self-consistent phonons (a learned potential corrected by r²SCAN, on DFT's structure as the potential relaxed it when warm) predicts that Ba₂NH (barium hydride nitride) (R-3m) has a volume at 300 K from SCPH with an r2SCAN-corrected machine-learned potential of 24.48 Å³ per atom and an anharmonicity measure σ at 300 K from SCPH with an r2SCAN-corrected potential of 0.35. In the lab, it shows a volume of 23.97 Å³/atom (293 K, diffraction).